Calculated properties

ZnAu3Y4 (P4/mmm), (1 1 0)-oriented surface, 12.6 Å film
functional: HSE12s
computed band gap: 0.0 eV

Ir5Nb (P2/m)
functional: AM05
computed band gap: 0.0 eV

SnIrLu (P-62m), (10-10)-oriented surface, 12.9 Å film
functional: HSE12
computed band gap: 0.0 eV

MoRh6Ga (P4/mmm)
functional: PBEsol
computed band gap: 0.0 eV

Ta4IrRhNi16 (P-1)
functional: GAM
computed band gap: 0.0 eV

Bi2Sb2SeTe5 (P2/m)
functional: B3LYP
computed band gap: 0.9 eV

Zn2Hg2TeSe3 (Cm)
functional: HSE06
computed band gap: 0.0 eV

barium zinc oxide (Pna2_1), (1 0 0)-oriented surface, 12.6 Å film
functional: HISS
computed band gap: 3.5 eV

CuNaRbP (P2_1/m)
functional: evGW0@r2SCAN
computed band gap: 1.3 eV

distrontium silicate (Fddd), (0 0 1)-oriented surface, 16.1 Å film
functional: HSE06
computed band gap: 5.0 eV

W3Mo3TaNb2 (Cm)
functional: r2SCAN
computed band gap: 0.0 eV

AsP (P2_1/m), sheet, 4 layers
functional: rVV10
remark: doubtful: the gap is so narrow that the bands may be crossed or inverted
computed band gap: 0.1 eV
lab value: bulk P0.5As0.5 (alloy, Cmce): band gap = 0.26 eV (absorption edge from polarised infrared reflection)

ErRu2Si2 (I4/mmm)
functional: r2SCAN+SOC
computed band gap: 0.0 eV

BaSI (C2/m), (0 1 0)-oriented surface, 12.7 Å film
functional: WC
computed band gap: 1.6 eV

AlZn2SrSi (C2)
functional: r2SCAN
computed band gap: 0.0 eV

PtRuHfSi2 (I-4m2)
functional: OFR2
computed band gap: 0.0 eV

In5P4Sb (Imm2), (1 0 0)-oriented surface, 8.5 Å film
functional: sX-LDA
computed band gap: 1.4 eV

chromium gallium carbide (R-3m), (11-20)-oriented surface, 8.5 Å film
functional: HSE06
computed band gap: 0.0 eV
lab value: bulk Cr2GaC (Cr2AlC type, P63/mmc): band gap = 0 eV (a metal, no gap)

CoPt3Ni3 (Imm2), (010) surface, 7.2 Å film
functional: PBEsol
computed band gap: 0.0 eV

RhFe7Mn4Si4 (P-43m)
functional: PBEsol+DMFT
computed band gap: 0.0 eV

CoSc2SiGe (C2/m), (0 1 0)-oriented surface, 7.8 Å film
functional: LDA
computed band gap: 0.0 eV

Cu2MgSiSe4 (I-42m), (1 0 0)-oriented surface, 8.5 Å film
functional: HSE06
remark: doubtful: the cells may differ in a second way, such as a distortion that only some of them made, so their differences needn't come from the stated change
computed band gap: 1.6 eV

Ba2La4As3N2 (I4/mmm), (101) surface, 14.3 Å film
functional: HISS
computed band gap: 0.0 eV

Bi2UY (P4/mmm)
functional: r2SCAN
computed band gap: 0.0 eV

AlZnV2Ti2C2 (Imm2)
functional: LDA
computed band gap: 0.0 eV

MnHfO4 (P2/c)
functional: HISS
remark: not the ground state
computed band gap: 3.4 eV

RuCrTa6 (I4/mmm), (1 0 0)-oriented surface, 4.5 Å film
functional: HSE06
computed band gap: 0.0 eV

Ni3Rh3Zr2 (Pmmm)
functional: PBEsol
computed band gap: 0.0 eV

WV8 (I4/mmm), (1 0 0)-oriented surface, 8.9 Å film
functional: HSE06
computed band gap: 0.0 eV

LaCaS2 (P4/mmm), (1 1 0)-oriented surface, 17.2 Å film
functional: WC
computed band gap: 0.0 eV

AgHfSc (Pnma)
functional: OFR2
computed band gap: 0.0 eV

Al2GaP3 (P31m), (10-10)-oriented surface, 11.6 Å film
functional: PBEsol
computed band gap: 1.6 eV